Calculated properties

HSE06@PBE run on CuPt-type AlInP2, -4.5% biaxial strain in the (0001) plane, other dimensions held finished: calculated band gap Eg = 1.63 eV; vs expt.: In0.5Al0.5P (zincblende random alloy, F-43m): smallest direct gap = 2.6 eV (film, low-temperature optical absorption)
HSE06@PBE run on ZrHfGe2O8 (I-4m2) finished: calculated band gap Eg = 6.20 eV
PBE+D3+SOC run on ZnCdMg2S4 (Pm) finished: calculated band gap Eg = 2.32 eV
DFT (PBEsol) run on SiO2 (P213), +1.2% uniaxial strain along [110] finished: calculated band gap Eg = 5.62 eV; vs expt.: unstrained SiO2 (amorphous): band gap = 9.3 eV (photoconductivity)
DFT (r2SCAN) run on Hg6S2Se3Te (P3m1), -2% biaxial strain in the (0001) plane finished: calculated band gap Eg = 0.00 eV
vdW-DF-cx+U run on TiO2 (P42/nmc) finished: calculated band gap Eg = 3.09 eV; vs expt.: TiO2 (phase not stated): band gap = 3.0 eV (bulk)
GW (G0W0 from LDA) run on Al3P2As (P3m1), -3.6% uniaxial strain along [0001], other dimensions held finished: calculated band gap Eg = 1.92 eV
DFT (r2SCAN) run on Co4NbTi (R-3m), +0.75% shear strain between [1-100] and [0001] finished: calculated band gap Eg = 0.00 eV